At the PBE level, CaCuS2 (P4/mmm) shows an average DOS within approximately ±0.2 eV of the Fermi level of 0.271 states/eV per atom, a mean Fermi speed of 6.791 10⁵ m/s, a Drude ħω_p (rms average over x, y and z) of 4.369 eV, a ħω_p,ab of 5.332 eV, a ħω_p,c of 0.636 eV and a ⟨ρλ⟩ (orientational average) of 20.61 10⁻¹⁶ Ω m².
According to SevenNet-0 (machine-learned potential), ordered Ga0.5Al0.5N (R3m) has a volume of 11 A^3/atom.
According to SCAN, ordered Ba0.5Sr0.5Hf0.5Ti0.5O3 (F-43m) (remark: doubtful) has a direction-averaged hole mass m_h (harmonic mean) of 1.230 mₑ.
As measured, Cu (Fm-3m) has a bulk modulus of 137.3 GPa (fcc, 300 K, resonant ultrasound spectroscopy). According to PBE, face-centered cubic Cu has a bulk modulus K of 138 GPa.
According to PBE, ordered Cd0.625Hg0.125Zn0.25Se (P3m1) (+2% uniaxial strain along [0001], other dimensions held) has an elastic strain energy of 2.557 meV atom⁻¹ and a uniaxial stress σ (positive in tension) of 1.629 GPa.
At the LDA level, BiClTe (P63mc) (remark: without LO-TO splitting) shows a maximum zone-center phonon frequency (no LO-TO splitting) of 196 cm⁻¹.
According to LDA, La3Pb (Pm-3m) has a Poisson's ratio from the Hill-averaged bulk and shear moduli of 0.287, a longitudinal sound speed in the polycrystalline material of 3.096 km s⁻¹, a polycrystalline shear wave velocity of 1.691 km s⁻¹ and a Debye temperature from elastic constants of 179.0 K.
At the vdW-DF2 level, CSi (P63/mmc) (at 8 GPa) shows a wavenumber of the lowest-lying optical phonon at the Brillouin zone centre (negative if imaginary) of 40.32 cm⁻¹.
At the r2SCAN level, NaCl-type CuO shows an average DOS within approximately ±0.4 eV of the Fermi level of 0.719 states/eV per atom.
According to PBE, VTiTe4 (P2/m) has a magnetization M of 0.2 μ_B/atom.
At the PBE level, FeCuIr4Se8 (F-43m) (+1% uniaxial strain along [001]) (remark: not the ground state) shows an average DOS within approximately ±0.4 eV of the Fermi level of 0.490 states/eV per atom, a spin polarization around the Fermi energy of -15.90 %, a largest single-site spin moment (m_max) of 3.013 Bohr magnetons, an elastic strain energy of 0.629 meV atom⁻¹ and a uniaxial stress σ (positive in tension) of 0.995 GPa.
At the MACE-MPA-0 (machine-learned potential) level, BiO6Sc3 (R-3) (R3 order with 12% unlike pairs) shows a formation energy of -3.0 eV/atom.
According to PBE, ordered Hf0.5Ti0.5Si (Pmmm) has a formation energy of -0.5 eV/atom.
At the LDA level, L12-ordered NiPd3 shows a stiffness matrix element C12 of 203.1 GPa, a stiffness matrix element C44 of 102.4 GPa, a largest single-site spin moment (m_max) of 0.756 Bohr magnetons, a Poisson's ratio from the Hill-averaged bulk and shear moduli of 0.360, a longitudinal sound speed in the polycrystalline material of 5.248 km s⁻¹ and a polycrystalline shear wave velocity of 2.458 km s⁻¹.
According to PBEsol, a two-dimensional structure of ClCuTe2 (+2.4% biaxial strain in its plane) has an E_vac − E_VBM of 5.2 eV.
According to LDA, ClGeSbSn (Amm2) has an average DOS within approximately ±0.2 eV of the Fermi level of 0.460 states/eV per atom and a mean Fermi speed of 6.264 10⁵ m/s.